La2Ti2O7 (lanthanum dititanate) (Cmc21) | r2SCAN | formation energy -3.65 eV/atom
Fe4Li8O11 (P1) | r2SCAN+U | formation energy -1.89 eV/atom
L12 MnPd3 (Pm-3m) | r2SCAN | formation energy -0.36 eV/atom
BeSc2Si (P21/m) | r2SCAN | formation energy -0.53 eV/atom
C4NbTi3 (Cmmm) | r2SCAN | formation energy -0.92 eV/atom
B1 scandium monosulfide | r2SCAN | formation energy -2.11 eV/atom; vs lab value: formation enthalpy = -413 kJ/mol (powder, 298 K, mass-loss Knudsen effusion)
Tutton's salt K2Zn(SO4)2·6H2O | r2SCAN+U+rVV10 | formation energy -1.45 eV/atom
ScNi3Ge2 (P63/mmc) | r2SCAN | formation energy -0.54 eV/atom
B2CaRu3 (P6/mmm) | r2SCAN | formation energy -0.29 eV/atom
δ-NbNi3 | r2SCAN | formation energy -0.28 eV/atom; vs lab value: formation enthalpy = -130 kJ/mol (give or take 0.049, by calorimetry)
Fe4Ni15Zn (P4/mmm) | r2SCAN | formation energy -0.13 eV/atom
Hf3NiP2 (Pnma) | r2SCAN | formation energy -1.13 eV/atom
alpha-cristobalite GeO2 (P41212) | r2SCAN | formation energy -1.75 eV/atom; vs lab value: GeO2 (amorphous): formation enthalpy = -128.3 kcal/mol (298 K, glass)
Ti3MoGa2 (P1), no spin | r2SCAN | formation energy -0.23 eV/atom
V2SiO5 (I41/amd) | HSE06 | formation energy -2.85 eV/atom
GaHfRh (P-62m) | r2SCAN | formation energy -0.88 eV/atom
Sc6Ni2Ru (I4/mcm) | r2SCAN | formation energy -0.35 eV/atom
AlCo2Ga (Fm-3m) | r2SCAN | formation energy -0.36 eV/atom
413 MAX phase AlN3Ti4 | r2SCAN | formation energy -1.64 eV/atom
AlNOZn (Pmc21) | r2SCAN | formation energy -1.70 eV/atom
Cd2ZnTe2Se (Cmc21) | HSE06+D3 | formation energy -0.56 eV/atom
Ba2IP (R-3m) | r2SCAN | formation energy -1.71 eV/atom
SeOF2 (Pca21) | r2SCAN+rVV10 | formation energy -1.47 eV/atom
BaF5Mn (P212121) | r2SCAN+U | formation energy -3.45 eV/atom